Computed values

In experiments on NdB4 (P4/mbm), the formation enthalpy is -266 kJ/mol, or -0.552 eV per atom (give or take 0.016, at 298 K). BLYP gives tetragonal NdB<sub>4</sub> (P4/mbm) a formation energy of -0.52 eV per atom.
HSE06+D3 gives Er-211 (BaEr<sub>2</sub>CuO<sub>5</sub>) a formation energy of -2.98 eV per atom.
r2SCAN meta-GGA predicts that chalcopyrite AgAlSe<sub>2</sub> has a cohesive energy of 3.62 eV per atom.
When AgF (Fm-3m) is measured, the band gap is 2.8 eV (rocksalt, indirect). r2SCAN-L gives rock-salt AgF (Fm-3m) a calculated band gap of 0.00 eV.